| formula | space group | system | method | remark | maximum zone-center phonon frequency (no LO-TO splitting) [cm^-1] | experimental value |
|---|---|---|---|---|---|---|
| ZrW2O8 | P-3m1 | - | MACE-MPA-0+D3(BJ) (machine-learned potential) | without LO-TO splitting | 988 | ZrW2O8 (P213): highest zone-centre phonon = 1030 cm⁻¹ (powder, 298 K, Raman) |
| C2H6IAs | Pbca | - | PET-OMAD-S+D3(BJ) (machine-learned potential) | without LO-TO splitting | 3075 | - |
| Au3BrI2 | Imm2 | - | PET-OMAD-S (machine-learned potential) | without LO-TO splitting | 213 | - |
| Ni4Ru3FeTi4Mg4 | P-43m | - | PET-OMat-S (machine-learned potential) | without LO-TO splitting | 362 | - |
| Al2ZnW | I-4m2 | - | PET-OMAD-S (machine-learned potential) | without LO-TO splitting | 352 | - |
| SnK2As2 | Ibam | - | GGA-PBEsol | without LO-TO splitting | 231 | - |
| MgCdZn2Se4 | I-4m2 | - | MACE-MPA-0 (machine-learned potential) | without LO-TO splitting | 182 | - |
| Pd5YInAsP | P4mm | - | MACE-MPA-0 (machine-learned potential) | without LO-TO splitting | 292 | - |
| Mo2Al2VC5 | R3m | - | SevenNet-0 (machine-learned potential) | without LO-TO splitting | 678 | - |
| SnNiAg2 | P4/nmm | - | GGA-PBEsol | without LO-TO splitting | 203 | - |
| Co5Ag3 | Pmm2 | - | MACE-MPA-0 (machine-learned potential) | without LO-TO splitting | 224 | - |
| CdRhCl6 | R-3 | - | SevenNet-0 (machine-learned potential) | without LO-TO splitting | 310 | - |
| Ru4MoNb5 | P4/mmm | - | SevenNet-l3i5 (machine-learned potential) | without LO-TO splitting | 174 | - |
| Cs3GaF6 | I4/mmm | - | SevenNet-l3i5+D3(BJ) (machine-learned potential) | without LO-TO splitting | 501 | - |
| In3S4 | P-43m | - | LDA | without LO-TO splitting | 281 | - |
| Re2Ti2S7Te | Pm | - | rVV10 | without LO-TO splitting | 406 | - |
| InLa3N2 | P6_3/mmc | - | PET-OMat-S (machine-learned potential) | without LO-TO splitting | 332 | - |
| AgPt4Sr2P3 | P-4m2 | - | PET-MAD-S 1.6 (machine-learned potential) | without LO-TO splitting | 344 | - |
| Mg2PbZnTe4 | Pm | - | SevenNet-l3i5 (machine-learned potential) | without LO-TO splitting | 223 | - |
| Sc4Sb2PS | P4/mmm | - | HSE06 | without LO-TO splitting | 292 | - |
| C4H12Cl2CoN20 | P4nc | pressurized to 4 GPa | HSE06 | without LO-TO splitting | 3635 | - |
| Zr5NbC5 | C2/m | - | GGA-PBEsol | without LO-TO splitting | 609 | - |
| VAuF6 | R-3 | - | PET-MAD-S 1.6+D3(BJ) (machine-learned potential) | without LO-TO splitting | 622 | - |
| Pd5CoC2 | C2 | - | MACE-MPA-0 (machine-learned potential) | without LO-TO splitting | 442 | - |
| InU | P4/mmm | - | GGA-PBEsol | without LO-TO splitting | 151 | - |
| CsCl-type cobalt aluminide | - | - | GGA-PBEsol | without LO-TO splitting | 343 | - |
| Zn3Hg2SSe4 | R3m | - | MACE-MPA-0 (machine-learned potential) | without LO-TO splitting | 285 | - |
| CsCrS2 | Immm | - | PET-OMat-S (machine-learned potential) | doubtful: it relaxed to a cell whose proportions differ from the given one's by over 8%; without LO-TO splitting | 452 | - |
| VNiCa3O6 | R-3c | - | MACE-MPA-0 (machine-learned potential) | without LO-TO splitting | 660 | - |
| Cs2GeCl3Br | I4mm | - | GGA-PBEsol | without LO-TO splitting | 173 | - |
| titanium monosilicide | Cmmm | - | GGA-PBEsol | without LO-TO splitting | 365 | - |
| AgZrSi | I4/mmm | - | MACE-MPA-0 (machine-learned potential) | without LO-TO splitting | 285 | - |